r²SCAN run on Mg2 Pd3 Y2 [No. 12] finished: L* (CIELAB colour) = 78, colour parameter a* = 4, CIELAB b* = 8, C* value in CIELAB color space = 9
r²SCAN run on C2 P1 Sb1 Ta4 [No. 187] finished: L* (CIELAB colour) = 79, colour parameter a* = 0.00, CIELAB b* = 2, C* value in CIELAB color space = 2
r²SCAN run on B8 Li1 Ta3 [No. 191] finished: NN B–B separation = 1.77 Å, minimum Ta–B interatomic distance = 2.40 Å, minimum Li–B interatomic distance = 2.54 Å
r2SCAN+U run on CsNiPdF5 [Imma] finished: n(F 2p) per atom summed over filled states = 5.7, mean energy of the filled fluorine 2p states measured from the valence band edge = -4.81 eV
r²SCAN run on As1 Na2 S2 [No. 12] finished: wavelength at the reflectance minimum = 510 nm, reflectivity at the dip wavelength = 13 %
r2SCAN+rVV10 run on Ba1 Li1 S3 Sb1 [No. 55] finished: mean Bader basin volume V_Bader of Li = 3.6 Å^3, mean Bader basin volume V_Bader of Ba = 26.6 Å^3, mean Bader basin volume V_Bader of Sb = 28.6 Å^3, mean Bader basin volume V_Bader of S = 32.5 Å^3
r²SCAN run on Co1 Fe1 Ga1 Mn1 [No. 47] finished: Mn local moment = 3.24 Bohr magnetons, Fe local moment = 2.66 Bohr magnetons, Co local moment = 1.82 Bohr magnetons, Ga local moment = -0.15 Bohr magnetons [experiment: Co1 Fe1 Ga1 Mn1 (alloy, F-43m): ordered moment = 0.85 μB (for Co, 295 K, XMCD sum rules)]
r²SCAN run on Sc4Zn2In5 [P2/m] finished: elastic stiffness C11 = 115 GPa, elastic stiffness C12 = 46.7 GPa, elastic stiffness C13 = 54.3 GPa, elastic stiffness C22 = 90.1 GPa, elastic stiffness C23 = 64.9 GPa, elastic stiffness C33 = 116 GPa